* Ga1 N4 Sc3 (space group Pmmm), constrained to the Sc₃InN₄ lattice: LDA (VWN) computed band gap 0.5 eV
* O8 Si1 Sn3 (space group R3̄): HSE06@PBE computed band gap 2.5 eV
* Cd3 S1 Te2 (space group Cm), ε_biax = +2.4% in the (001) plane: PBE computed band gap 0.2 eV
* Cl1 Cu4 I3 (space group Cm), external pressure of 1 GPa: PBEsol computed band gap 0.8 eV
* Al2 O6 Sc1 Y1 (space group P3̄m1): HSE06 computed band gap 5.5 eV
* Al2 As5 B2 In4 Sb3 (space group Amm2), shear strain of +2.25% between the [100] and [010] directions: r²SCAN+rVV10 (remark: doubtful: the gap is so narrow that the bands may be crossed or inverted) computed band gap 0.1 eV
* Na6 O1 S5 (space group P31m), ε_biax = -1.5% in the (0001) plane: HSE06@PBE computed band gap 2.1 eV
* Re1 W3 (space group R3̄m), constrained to the W₃Mn lattice: PBE computed band gap 0.0 eV [experiment: unstrained Re1 W3 (A15, Pm-3n): band gap = 0 eV (a metal, no gap)]
* spinel CdCr₂O₄ (space group Fd3̄m), FM spin arrangement: HSE06 computed band gap 3.8 eV
* cubic perovskite LaAlO₃, uniaxial [110] strain of -2%: HSE06@PBE computed band gap 4.9 eV [experiment: unstrained LaAlO3 (amorphous): band gap = 5.6 eV]
* PtNi5Al2 (space group R-3m): PBEsol computed band gap 0.0 eV
* B1 Cl1 N2 Na4 (space group P4/mmm), constrained to the Cu₄BN₂Cl lattice: PBEsol computed band gap 0.3 eV
* MoS3 (space group Imma): vdW-DF-C09 computed band gap 0.0 eV
* Sn9Si7 (space group Cmm2), +1.6% biaxial strain in the (001) plane: LDA computed band gap 0.0 eV
* β-SnSe: GLLB-SC computed band gap 0.6 eV [experiment: SnSe (Pnma): band gap = 0.9 eV (indirect)]
* Mo1 S1 Se1 (space group P6₃mc): LDA computed band gap 0.6 eV [experiment: Mo1 S1 Se1 (Janus 1H monolayer, P3m1): optical gap = 1.75 eV (monolayer, 77 K, photoluminescence)]
* Al1 Ga1 O3 (space group R3c): PBE0@PBE computed band gap 6.0 eV [experiment: Al1 Ga1 O3 (alloy, R-3c): band gap = 6.45 eV (film, XPS energy-loss onset)]
* Ag2 Cu3 In2 Ni1 (space group R3m), external pressure of 3 GPa: vdW-DF-cx computed band gap 0.0 eV
* CdI2-type MgI₂ (space group P3̄m1), ε_biax = -0.8% in the (0001) plane: rVV10 computed band gap 3.3 eV
* wurtzite AlAs, ε_biax = +3% in the (0001) plane: rev-vdW-DF2 computed band gap 1.1 eV [experiment: unstrained AlAs (cubic, F-43m): band gap = 2.16 eV (indirect)]
* Cd1 S2 Zn1 (space group R3m), -1.5% biaxial strain parallel to (101̄0), zero out-of-plane strain: HSE06@PBE computed band gap 2.5 eV
* Mg1 O2 Zn1 (space group P3m1): GW (G0W0 from PBEsol) computed band gap 3.5 eV [experiment: Mg0.5Zn0.5O (alloy): band gap = 4.5 eV (film, metastable solid solution)]
* Au4 In2 Rb1 (space group I4/mcm), +1.6% [001] uniaxial strain, lateral dimensions fixed: r2SCAN computed band gap 0.0 eV
* Ta2W (space group Fmmm), -0.75% uniaxial strain along [100]: PBEsol+SOC computed band gap 0.0 eV
* K2SrC2O6 (space group R-3m): HSE06 computed band gap 5.7 eV
* SiC (space group R3m), at 9 GPa: BLYP computed band gap 0.0 eV [experiment: SiC (hexagonal, P63mc) at ambient pressure: band gap = 3.0 eV (293 K)]
* Al2 Mo1 Ti1 (space group P4/mmm): BLYP computed band gap 0.0 eV
* Nb1 O5 Ta1 (space group P2/m), ε_biax = +2.25% in the (001) plane: HSE06@PBE computed band gap 4.3 eV
* Hf7 V1 (space group P6̄m2), ε_biax = +2% in the (0001) plane: PBE (remark: doubtful) computed band gap 0.0 eV
* wurtzite AlN (space group P63mc): r2SCAN computed band gap 4.9 eV [experiment: band gap = 6.2 eV (2H, direct)]
* alpha-cristobalite SiO₂ (space group P4₃2₁2), external pressure of 10 GPa: LDA computed band gap 5.6 eV [experiment: SiO2 (quartz, P3121) at ambient pressure: band gap = 9.0 eV (approximate)]
* Na2 Nb1 O6 Ta1 (space group R3̄): HSE06@PBE computed band gap 4.1 eV